crystal, space group, case, functional, remark, result, experiment
Te2O5, "P21, no. 4", -, the Bethe-Salpeter equation (on r²SCAN's bands), -, Eb^BSE (lowest singlet exciton) 0.562 eV; energy of the lowest singlet exciton relative to the lowest triplet 164.9 meV; oscillator strength of the first bright exciton along its strongest polarization direction 1.2 per nm³; total oscillator strength of the lowest bright exciton 0.41 per nm³; E(first non-dark singlet) − E(S1) 0.000 meV; first bright exciton energy above S1 129 meV, -
SrZn2As2, P-3m1, "temperature: 300, grain: 1", HSE06 hybrid DFT, -, HSE06 κph(300 K) along the crystallographic c axis from the Peierls–Boltzmann equation 3.32 W m⁻¹ K⁻¹, -
SrAu2S2, "I41/amd, no. 141", -, HSEsol, -, magnetic moment 0.00 Bohr magnetons per atom, -
Cu2GaAlO4, "P-3m1, no. 164", -, r2SCAN meta-GGA, -, mass density 5.75 g/cc; formation energy with respect to competing phases 10 meV atom⁻¹; cohesive energy per atom 5.09 eV atom⁻¹, -
BaHo2PdO5, P4/mbm, -, r2SCAN meta-GGA, -, volume 13.7 Å³/atom, volume = 13.84 Å³/atom (diffraction)
orthorhombic SiS2, -, -, HSE06+D3, -, formation enthalpy -0.74 eV atom⁻¹, "formation enthalpy = -0.88 eV/atom (298 K, thermochemical tables)"
KInTe2, "I4/mcm, no. 140", -, r²SCAN+rVV10, -, lowest hole effective mass in any crystal direction 0.56 m0; highest hole effective mass in any crystal direction 1.23 m0; hole DOS mass 1.91 m0; separation ΔE between the top valence band and the next lower band at the hole band edge 0.39 eV; smallest energy separation to the next band among states near the valence band maximum 0.09 eV; depth of the highest opposite-spin valence state below the valence band maximum 0.00 eV, -
CuFeV4O12, C2, -, r²SCAN+U, the magnetic order is undecided, maximum on-site magnetic moment 3.97 μ_B; spontaneous magnetization 0.00 T; E(lowest non-FM order) − E(FM) 0.0 meV per magnetic atom, -